DFT results

Calculations on IrLaSi (P4/nmm) with DFT (r2SCAN) yield an average volume per atom of 22 Å3/atom. Experiment gives IrLaSi (P213) a volume of 21.47 Å³/atom (diffraction). Calculations on Ca2Ni3PtSn4 (P-4m2) with DFT (r2SCAN) yield an average volume per atom of 20 Å3/atom. With r2SCAN+rVV10, we obtain for Ac2K2PaTe6 (C2/m) an average volume per atom of 42 Å3/atom. Calculations on Ca2Cl9K3Sn (P-3m1) with r2SCAN+rVV10 yield an average volume per atom of 31 Å3/atom. Calculations on Th2TlH4 (I4/mcm) with DFT (r2SCAN) yield an average volume per atom of 14 Å3/atom. Calculations on CuGa2Rh4V (P4/mmm) with DFT (r2SCAN) yield an average volume per atom of 13 Å3/atom. Calculations on AgO2Sr (C2/m) with DFT (r2SCAN) yield an average volume per atom of 15 Å3/atom. With r2SCAN+U, we obtain for F7MnY (P2_1/c) an average volume per atom of 13 Å3/atom. Calculations on C13H14ClN3O2 (P2_1) with r2SCAN+rVV10 yield an average volume per atom of 10 Å3/atom. Calculations on Br5Cs2CuTl (Cmc2_1) with r2SCAN+U+rVV10 yield an average volume per atom of 36 Å3/atom. With DFT (r2SCAN), we obtain for CF5La3 (C2/c) an average volume per atom of 17 Å3/atom. With DFT (r2SCAN), we obtain for O6PtRhSn (P4_2nm) an average volume per atom of 11 Å3/atom. With DFT (r2SCAN), we obtain for Ag2YZn9 (R-3m) an average volume per atom of 16 Å3/atom. With DFT (r2SCAN), we obtain for LaMgPt2Sc2 (P-3m1) an average volume per atom of 22 Å3/atom. With DFT (r2SCAN), we obtain for bcc Sn (Im-3m) an average volume per atom of 27 Å3/atom. Measurements on Sn (I41/amd) find a volume of 27.06 Å³/atom (298 K, diffraction). Calculations on AlF5Sr (P2_1/c) with DFT (r2SCAN) yield an average volume per atom of 13 Å3/atom. In the lab, AlF5Sr (P21/c) shows a volume of 12.76 Å³/atom (295 K, diffraction).